DFT results

We ran DFT (r2SCAN) on wurtzite GaN (space group P63mc) (+1% biaxial strain in the (11-20) plane) and found that its ε(0) is 10. When unstrained GaN (2H, P63mc) is measured, the static permittivity is 8.9.
When delafossite silver aluminate (space group R-3m) is calculated with hybrid DFT (HSE06), the unit cell dimension a is 2.889 Å, the c-axis length is 18.33 Å, the density ρ is 6.273 g/cm^3, the avg. NN distance r_NN is 1.966 Å and the mean nearest-neighbour (NN) distance of silver for a coordination number of 2 is 2.102 Å. As measured, it has a = 2.887, c = 18.316 Å (3-layer polytype, powder XRD).
When A15 V3Ge (space group Pm-3n) is calculated with rSCAN, the V/N is 13 Å³/atom. When it is measured, the volume is 13.65 Å³/atom (diffraction).
We ran DFT (r2SCAN) on Mg3HgTe4 (space group Amm2) ([001] axis strained uniaxially by +2%) and found that its ΔE vs. the undeformed cell is 0.976 meV per atom and its uniaxial tensile stress (negative in compression) is 0.473 GPa.
We ran v2-sregTM on CuRh2Mg3 (space group Cmmm) and found that its electronic density of states near the Fermi level (within about 0.2 eV) is 0.224 states/eV per atom.
We ran PET-OMat-S (machine-learned potential) on AgLi3Cl4 (space group R3m) and found that its V/N is 23 Å³/atom.
We ran DFT (r2SCAN) on Sr2In (space group I4/mmm) and found that its formation enthalpy is -0.4 eV per atom.
We ran GAM on LaIrPt (space group P-6m2) and found that its incompressibility is 99 GPa.
When Sn4Se3Te (space group Cmmm) is calculated with DFT (r2SCAN), the formation enthalpy is -0.4 eV per atom.
We ran DFT (r2SCAN) on Gd2AsO2 (space group I4/mmm) and found that its incompressibility is 79 GPa.
When ZnLi4N2 (space group R-3m) is calculated with DFT (PBEsol), the ε(0) is 10.
When berndtite (tin disulfide) (space group P-3m1) is calculated with optPBE-vdW, the calculated VBM–CBM gap is 1.3 eV. Experimentally, it has a band gap of 2.48 eV (2H polytype, hexagonal layered, single crystal, 0 K, FTIR optical absorption).
When Al2InN3 (space group I-4m2) (biaxially strained by +1% in the (001) plane) is calculated with DFT (r2SCAN), the V/N is 12 Å³/atom.
We ran r²SCAN+D3(BJ) on C2I4S2 (space group P2_1/c) (remark: without LO-TO splitting) and found that its ω_max(Γ) is 774 1/cm.
We ran DFT (LDA) on VHfF6 (space group Fm-3m) and found that its maximum atom-resolved spin moment is 2.560 Bohr magnetons.
When Hg3La2Sr (space group P4/mmm) is calculated with HSEsol, the V/N is 30 Å³/atom.